Simulation summary

DSH gives MgCd3Zn2Te6 (space group P3m1) a calculated direct gap E_g,dir of 2.099 eV.
GGA-PBEsol predicts that Co3AlSc2 (space group R-3m) has a ΔE_f of -0.44 eV/atom.
rVV10 predicts that C6H5N3OS (space group P2_1) (at a pressure of 6 GPa) has a mean atomic volume of 8.5 Å³ per atom. As measured, C6H5N3OS (P21) at ambient pressure has a volume of 10.86 Å³/atom (diffraction).
optB88-vdW gives Mg3ZnPb2S4Se2 (space group P1) (+1.5% biaxial strain in the (001) plane) a calculated energy band gap of 2.00 eV.